Computed values

1. C1 Si1 [I-4m2]: GFN1-xTB (tight binding) mean atomic volume 11.5 A^3/atom; vs expt.: C1 Si1 (R3m): volume = 10.36 Å³/atom (diffraction)
2. ordered Ge$_{0.2}$Si$_{0.8}$C [Cm]: r2SCAN unit-cell parameter a 16.57 Å, lattice constant b 3.076 Å, c-axis lattice parameter 4.469 Å, crystal density 3.709 g cm⁻³, average nearest-neighbor distance 1.819 Å, interaxial angle β in the conventional cell 105.6 degrees
3. PbAl2TiO6 [P-3m1]: WC average DOS within approximately ±0.2 eV of the Fermi level 0.408 states/eV per atom, maximum spin magnetic moment on a single atom 0.000 μB
4. C3 Ge1 Sn4 [P-43m]: LDA VRH shear modulus G 59.58 GPa, polycrystalline Young's modulus (Hill) 151.0 GPa, C11 164.6 GPa, C12 79.59 GPa, C44 74.69 GPa, VRH Poisson's ratio 0.267